DFT results

Task: estimate the AM05 result for VNbCSi (space group R3m) (on the lattice of TiNbCSi).
Answer: density of states within about 0.2 eV of the Fermi energy 0.910 states/eV per atom and mean Fermi speed 3.448 10⁵ m/s

Task: estimate the DFT-PBE result for L12 TaIr3 (space group Pm-3m).
Answer: mass per unit volume 20.86 g cm⁻³, average distance from each atom to its closest neighbor 2.773 Å, lattice parameter a 3.921 Å and ⟨dNN⟩ (Ir site, 12-fold coordination) 2.773 Å
Experimentally, it has a density of 20.6 g/cm³ (approximate) and a = 3.889 Å (diffraction).